{"compound": "LiN3", "space_group": "I4/mcm", "experiment": "LiN3 (C2/m): density 1.8 g/cm³", "method": "r2SCAN", "ρ_calc [g/cm3]": 1.931, "mean NN distance [Å]": 1.504, "a-axis length [Å]": 5.435, "c-axis lattice parameter [Å]": 5.702, "mean distance d_avg of the 8 nearest atoms from the Li site [Å]": 2.508}
{"compound": "La3SnO", "space_group": "Pm-3m", "system": "-0.8% biaxial strain in the (001) plane", "method": "r2SCAN", "ρ_calc [g/cm3]": 7.140, "mean NN distance [Å]": 2.725, "shortest La nearest-neighbour distance [Å]": 2.510, "largest La–ligand distance in the first coordination shell [Å]": 2.544, "perpendicular strain ε_⊥ along the (001) normal [%]": 0.548}
{"compound": "RbHSe", "space_group": "P2₁/m", "method": "HSE06", "ρ_calc [g/cm3]": 3.038, "mean NN distance [Å]": 2.037, "a-axis length [Å]": 4.738, "lattice constant b [Å]": 5.412, "c-axis lattice parameter [Å]": 7.192, "interaxial angle β in the conventional cell [degrees]": 101.2}
{"compound": "Mg2Cd2HgSe5", "space_group": "Imm2", "method": "r2SCAN", "ρ_calc [g/cm3]": 5.170, "mean NN distance [Å]": 2.600, "a-axis length [Å]": 4.308, "lattice constant b [Å]": 21.49, "c-axis lattice parameter [Å]": 6.029, "mean distance d_avg of the 4 nearest atoms from the Se site [Å]": 2.628}
{"compound": "BeCd₂S₂Se", "space_group": "Imm2", "method": "r2SCAN", "ρ_calc [g/cm3]": 4.662, "mean NN distance [Å]": 2.381, "a-axis length [Å]": 3.879, "lattice constant b [Å]": 3.939, "c-axis lattice parameter [Å]": 17.57, "mean distance d_avg of the 4 nearest atoms from the Be site [Å]": 2.252}
{"compound": "Li2CuSb", "space_group": "F-43m", "method": "PBEsol", "ρ_calc [g/cm3]": 5.406, "mean NN distance [Å]": 2.709, "a-axis length [Å]": 6.255, "mean distance d_avg of the 8 nearest atoms from the Cu site [Å]": 2.709}
{"compound": "AuCu₂", "space_group": "Immm", "method": "r2SCAN", "remark": "doubtful: two programs disagree under PBEsol", "ρ_calc [g/cm3]": 13.21, "c-axis lattice parameter [Å]": 8.325}
{"compound": "half-Heusler LuNiSb", "experiment": "a = 6.226 Å (295 K, powder X-ray diffraction)", "method": "r2SCAN", "ρ_calc [g/cm3]": 9.789, "mean NN distance [Å]": 2.695, "a-axis length [Å]": 6.224, "average distance between Lu and its 4 nearest neighbours [Å]": 2.695}
{"compound": "Ta₅NbAs₂P₄", "space_group": "P1", "method": "r2SCAN", "ρ_calc [g/cm3]": 10.79, "mean NN distance [Å]": 2.542, "a-axis length [Å]": 4.763, "lattice constant b [Å]": 6.226, "c-axis lattice parameter [Å]": 7.524, "average distance between Nb and its 6 nearest neighbours [Å]": 2.568}
{"compound": "InAlGa₂P₃As", "space_group": "Pm", "method": "HSE06", "ρ_calc [g/cm3]": 4.178, "mean NN distance [Å]": 2.397, "a-axis length [Å]": 6.891, "lattice constant b [Å]": 3.978, "c-axis lattice parameter [Å]": 6.903, "interaxial angle β in the conventional cell [degrees]": 109.4}
{"compound": "MnPd₂Pt", "space_group": "P4/mmm", "method": "r2SCAN", "ρ_calc [g/cm3]": 12.93, "mean NN distance [Å]": 2.759, "a-axis length [Å]": 3.905, "c-axis lattice parameter [Å]": 3.899, "mean distance d_avg of the 12 nearest atoms from the Mn site [Å]": 2.760}
{"compound": "Hg₂SnPbS₂", "space_group": "Pm", "method": "PBEsol", "ρ_calc [g/cm3]": 8.481, "mean NN distance [Å]": 2.767, "average distance between Sn and its 6 nearest neighbours [Å]": 2.884, "average distance between Pb and its 6 nearest neighbours [Å]": 3.007}